Formula	Space group	Case	experimental value	Theory	Calculated electronic band gap [eV]
Li2O	Pnma	at 4 GPa	Li2O (Fm-3m) at ambient pressure: band gap 8.0 eV (single crystal)	HSE06	8.03
C₇H₇N₅O₂S	P1̄, no. 2	at 6 GPa	-	rVV10	3.16
Ag2 Ba1 Hf1 S2 Se1 Te1	P1, no. 1	-	-	B3LYP	2.81
Ge1 H4	C2/c, no. 15	at 2 GPa	-	rev-vdW-DF2	4.90
TiNbRu2Co2	Imm2	+0.75% biaxial strain in the (010) plane	-	r²SCAN	0.00
SrPtGa2Si	I4mm	at 5 GPa	-	LDA	0.00
C₇H₄Br₂O	P2₁, no. 4	-	-	HISS	3.99
Ba2 Mn1 O3	P3̄m1, no. 164	at 4 GPa	-	SCAN	1.21
Al1 As1 In3 P3	Pmm2, no. 25	-	-	TASK	2.00
Ag2 Ge1 S2 Se2 Sr1	P1, no. 1	-	-	B3LYP	1.51
Al1 Mg1 Zr6	Amm2, no. 38	-	-	r²SCAN	0.00
2H-MoTe2	P63/mmc	+1.5% biaxial strain in the (11-20) plane	unstrained MoTe2 (2H, P63/mmc): band gap 0.88 eV (300 K, infrared measurement at ambient conditions)	r²SCAN+rVV10	0.91
Mo1 O8 V2	Cmm2, no. 35	-1.5% uniaxial strain along [100]	-	PBEsol+U	1.28
Cu1 Mg3 O4	R3̄m, no. 166	-	-	PBEsol+U	0.00
SrHfS3	R-3	-	-	revTPSS	2.45
S6 Ta1 Zr2	C2/m, no. 12	-	-	TM	0.00
As1 Ba2 O6 Ta1	Fm3̄m, no. 225	-	-	HSE06	3.35
Ti2PtPdGa2	P-6m2	-	-	PBEsol+DMFT	0.00
ordered Hf₀.₂₅Zr₀.₇₅Si₂	Cm, no. 8	Cm order	-	BEEF-vdW	0.00
Co1 In1 Pd2	P4/mmm, no. 123	-	-	r²SCAN	0.00
Al1 Fe4 Ga1 Ni2	P4̄m2, no. 115	-	-	r²SCAN	0.00
rhombohedral BN	-	-	optical gap 5.95 eV (3-layer polytype, 8 K, micro-photoluminescence)	HSE06	5.42
Ga7 In1 Se6 Te2	P3m1, no. 156	+1.6% biaxial strain in the (0001) plane	-	HSE06+D3	0.83
Ba2 H3 N3 Sr4	C2/m, no. 12	+0.5% biaxial strain in the (010) plane	-	HSE03	2.42
Li1 Ni1 O2	C2/c, no. 15	-	Li1 Ni1 O2 (R-3m): band gap 0.4 eV (powder)	PBEsol+DMFT	0.29
In8Sb2AsP3	Pm	-	-	HSE06	0.00
Cd2 Pb4 Se3 Te3	Cm, no. 8	at 3 GPa	-	HSE06	0.68
O16 Se1 Sr2 Te1 V4	C2/m, no. 12	at 6 GPa	-	HSE06	2.07
Ba2La2Cu2Se3S3	Pm	+1.5% biaxial strain in the (001) plane	-	r²SCAN	1.13
Au6 Pd1 Sn1	I4/mmm, no. 139	on the lattice of PdAu6Ga	-	HISS+SOC	0.00
ordered Ba₀.₂₅Sr₀.₇₅O	Pm3̄m, no. 221	-	-	evGW@r²SCAN	4.78
C4 Hf1 W1 Zr2	R3̄m, no. 166	-	-	N12	0.00